DFT results

When AgCNS (space group Pnnm) (-1.5% equibiaxial strain in (001)) is calculated with r2SCAN meta-GGA (remark: without LO-TO splitting), the highest-frequency Γ mode without LO–TO splitting is 2178 1/cm. Experiment gives unstrained AgCNS (C2/c) a highest zone-centre phonon of 2150 cm⁻¹ (powder, Raman).

We ran DFT (PBEsol) on In2GaNSb2 (space group P-4m2) (remark: without LO-TO splitting) and found that its highest-frequency Γ mode without LO–TO splitting is 368 1/cm.